Q: What does GFN1-xTB (tight binding) give for wurtzite GaAs (P63mc)?
A: The energy relative to the NiAs type structure is -251.4 meV/atom.

Q: What does PBE give for FeB-type MnB?
A: The volume is 8.3 Å³ per atom.
Measurements on MnB (Pnma) find a volume of 8.58 Å³/atom (diffraction).

Q: What does PBEsol give for Zr$_3$W$_2$Si$_3$ (P6$_3$/mcm)?
A: The formation energy is -0.71 eV per atom.

Task: estimate the PBE result for Fe$_4$O$_3$S$_3$ (R32) (at 5 GPa) (remark: not the ground state).
Answer: density of states within about 0.2 eV of the Fermi level 0.667 states/eV per atom, spin polarisation near the Fermi level -92.77 % and largest spin moment on one atom 1.203 μB